| Compound | Symmetry | Case | measured | Functional | Remark | Result |
|---|---|---|---|---|---|---|
| cadmium metastannate (CdSnO₃) | C2/m, #12 | - | - | rVV10 | - | formation energy -1.5 eV/atom |
| Mg₆Ca₂SrSb₆ | P3̄1m, #162 | - | - | r²SCAN | - | formation energy -0.9 eV/atom |
| Ti3MoSi2 | Fmm2 | -1% uniaxial strain along [010] | - | r²SCAN | without LO-TO splitting | highest zone-center phonon 459 cm-1 |
| HfBaAs₂O₈ | C2/m, #12 | - | - | SevenNet-0 (machine-learned potential) | - | shear modulus (Hill average) 29.55 GPa; Young's modulus (Hill average) 73.88 GPa; Poisson's ratio (Hill average) 0.250; longitudinal speed of sound in a polycrystal 4.239 km/s; transverse speed of sound in a polycrystal 2.447 km/s; elastic Debye temperature 316.8 K |
| TiTaSi₂As₂ | P4mm, #99 | at the lattice parameters of TaVSi₂As₂ | - | r²SCAN | - | resistivity times mean free path, ρλ (along c) 53.31 10⁻¹⁶ Ω m² |
| SbOF | R-3m | - | - | HSE | - | computed smallest direct gap 4.696 eV |
| Co₂Mo | Fd3̄m, #227 | - | - | GGA-PBEsol | - | volume 12 Å³/atom |
| AlGeO3 | P-31m | - | - | BLYP | doubtful: it includes the strain energy of another functional's geometry | formation energy -2.2 eV/atom |
| NiCo₅Pt₂Ge₄ | Fmm2, #42 | - | - | r²SCAN | doubtful | highest zone-centre vibration of the computed cell 328.1 cm⁻¹; energy of mixing from PtNi3Ge2 and PtCo3Ge2 in the P4mm structure 0.710 meV/atom |
| R-phase bismuth iron oxide | - | +2% biaxial strain parallel to (101̄0), zero out-of-plane strain | BiFeO3 (perovskite): saturation moment per atom 0.01 μB (in a saturating field, 5 K, weak ferromagnetism of canted antiferromagnet, epitaxial film, SQUID magnetometry) | HSE | - | magnetic moment 0.0 μB/atom |
| Ge₁₃C | I4̄m2, #119 | - | - | LDA | - | density of states within about 0.4 eV of the Fermi level 0.080 states/eV per atom |
| CdCaPH | P6₃mc, #186 | - | - | SevenNet-0 (machine-learned potential) | - | volume 19 Å³/atom |
| CrVZr₂ | R3̄m, #166 | - | - | HSE | - | computed band gap 0.0 eV |
| SnPb₄S₃Se₂ | Imm2, #44 | -3% (100) biaxial strain | - | rev-vdW-DF2 | - | energy relative to the unstrained cell 16.27 meV/atom; mean in-plane stress, positive in tension -3.200 GPa |
| In2Ga2S3Se | R3m | - | - | rVV10 | - | formation energy -0.6 eV/atom |
| Sc3Co2Ga | P4/mmm | -1.2% uniaxial strain along [001] | - | r²SCAN | - | lowest optical phonon at the zone centre (negative if imaginary) 110.5 cm⁻¹ |
| rubidium tribromide (RbBr₃) | P1̄, #2 | - | - | PET-OMAD-S (machine-learned potential) | - | volume 41 Å³/atom |
| Al₆NiFe₂Mn₃ | Cmmm, #65 | - | - | GGA-PBEsol | - | mean distance from Ni to its 8 nearest neighbours 2.459 Å |
| Zn₂La₃Si | Cmmm, #65 | - | - | HSE | - | computed band gap 0.0 eV |
| ordered BeHg₀.₅Zn₀.₅S₂ | R3m, #160 | - | - | GGA-PBEsol | doubtful | mean electronic relative permittivity 6.616; long-wavelength refractive index (mean over directions) 2.572 |
| Zr₂HfS₄Se₂ | Cm, #8 | - | - | HSE06+D3 | - | computed band gap 1.5 eV |
| Zn₂MgS₃ | I4̄m2, #119 | sheared by +2.25% between the [001] and [110] axes | - | HSE | - | computed band gap 3.6 eV |
| 15R-SiC | R3m | +0.8% biaxial strain in the (11-20) plane | unstrained SiC (P3m1): volume 10.34 Å³/atom (diffraction) | non-SCC DFTB (tight binding) | - | volume 11 Å³/atom |
| PdPtNb₂ | P4/mmm, #123 | - | - | LDA | without LO-TO splitting | highest zone-center phonon 254 cm-1 |